First-principles data

(010)-oriented orthorhombic magnesium silicon nitride surface, 6.5 Å thin film by PET-OMat-S+D3(BJ) (machine-learned potential) -> surface energy 2.41 J/m2
(110)-oriented chalcopyrite magnesium germanium diphosphide surface, 6.1 Å thin film by HSE06@PBE -> electron affinity 4.46 eV
hafnium zirconate (space group Pc) by PET-MAD-S 1.6 (machine-learned potential) -> volume 11.7 Å³/atom
(10-10)-oriented epsilon-tantalum(III) nitride surface (space group P-62m), 16.5 Å thin film by PBE -> density of states within about 0.2 eV of the Fermi level 0.241 states/eV per atom
(100)-oriented W$_{3}$Ti surface (space group C2/m), 13.4 Å thin film by r2SCAN -> work function 4.79 eV
tetragonal LiH$_{2}$N, C$_{\mathrm{N}}$ defect, 25% C-doped by PBEsol -> lattice constant a 4.978 Å, lattice constant c 10.36 Å, mean distance from the doped site to its 2 nearest neighbours 1.122 Å, change in volume per atom 4.143 %
(11-20)-oriented Zn$_{3}$S$_{2}$Se surface (space group P3m1), 5.8 Å thin film by PBE0@PBE -> electron affinity 3.05 eV
Ta3Fe (space group Fm-3m) by EAM (force field) -> shear modulus (Hill average) 44.69 GPa, Young's modulus (Hill average) 123.5 GPa, energy of mixing from Ta and Fe in the Im-3m structure -272.2 meV/atom, Poisson's ratio (Hill average) 0.381, longitudinal speed of sound in a polycrystal 3.846 km/s, transverse speed of sound in a polycrystal 1.684 km/s
PdSe2 (space group Pa-3), Sb substituting for Se, 1 in 16 by SevenNet-l3i5 (machine-learned potential) -> substitution energy -0.33 eV
TaAg3 (space group Pm-3m) by SevenNet-l3i5 (machine-learned potential) -> energy of formation 0.54 eV/atom
CoNiSi4 (space group R-3m) by PBEsol -> density of states within about 0.4 eV of the Fermi level 0.190 states/eV per atom
(010)-oriented PtPd$_{5}$Ge$_{3}$ surface (space group Amm2), 17.3 Å thin film by vdW-DF-cx -> density of states within about 0.2 eV of the Fermi level 0.262 states/eV per atom
MoSi$_{4}$C$_{5}$ (space group P3m1) by PBEsol -> density of states within about 0.4 eV of the Fermi level 0.234 states/eV per atom
BiPt$_{2}$Y$_{2}$Sb (space group R3m), Te$_{\mathrm{Sb}}$ defect, substituted fraction x = 1/4 by PET-MAD-S 1.6 (machine-learned potential) -> substitution energy 0.13 eV
SnGeO4, (100) film, about 10 Å thick ({110} on the underlying tetragonal axes) by PBE+D3(BJ) -> ionization energy 7.62 eV
zinc-blende gallium mononitride (space group F-43m) by PBEsol+D3(BJ) -> volume 11.7 Å³/atom; vs measured: GaN (P63mc): volume 11.52 Å³/atom (diffraction)
rock-salt TiN (space group Fm-3m), C substituting for N, 1 in 16 by r2SCAN -> density of states within about 0.4 eV of the Fermi level 0.402 states/eV per atom
tantalum(IV) carbide, (11-20) film, thickness ~11 Å, Ge replacing the outermost C atoms by PBEsol -> density of states within about 0.2 eV of the Fermi level 0.766 states/eV per atom
TaHfSe$_{4}$ (space group P2/m) by PBE+D3(BJ) -> energy of formation -1.04 eV/atom
Sn$_{2}$SSe$_{3}$ (space group P2/m), Br$_{\mathrm{S}}$ defect, substituted fraction x = 1/4 by optB88-vdW (remark: doubtful: it includes the strain energy of another functional's geometry) -> substitution energy -0.52 eV
WNbS$_{2}$Se$_{2}$ (space group P3m1), S$_{\mathrm{W}}^{0}$ defect, 24-atom cell, μ$_{i}$ = μ$_{i}$(pure element) by PBEsol (remark: doubtful: it includes the strain energy of another functional's geometry) -> defect formation energy 5.32 eV
GeSiO$_{4}$ (space group Cmmm), V$_{\mathrm{Ge}}^{0}$ defect, cell size N$_{atoms}$ = 24 by r2SCAN+rVV10 -> net spin moment of the cell 3.979 μB, largest spin moment on one atom 0.584 μB
AlGaAs$_{2}$ (space group Cm), V$_{\mathrm{As}}^{0}$ defect (site 6 of 8), cell size N$_{atoms}$ = 32 by PBEsol -> mean outward shift of the defect site's first shell of neighbours -0.190 Å, largest shift of a host atom 0.611 Å
ZrHfSe$_{4}$ (space group I-4m2) by PBEsol -> energy of formation -1.19 eV/atom